Simulation summary

At the HSEsol level, Ge2SiN4 (R3m, #160) shows a calculated min. direct gap of 3.171 eV.
At the PBEsol level, InB3N4 (P-4m2) shows a calculated min. direct gap of 1.504 eV.
At the HSE06 level, Cs2PtI6 (Fm-3m, #225) shows a calculated min. direct gap of 1.543 eV. Experiment gives it an optical gap of 1.3 eV (powder, UV-vis-NIR with integrating sphere).
According to HSE06, RbCu2VS4 (Ama2, #40) (+6.75% [100]/[010] shear strain) has a calculated min. direct gap of 2.265 eV, a strain energy Es of 2.057 meV per atom and a tangential stress of 0.422 GPa. Experimentally, unstrained RbCu2VS4 (Ama2) has a band gap of 1.45 eV (optical measurement).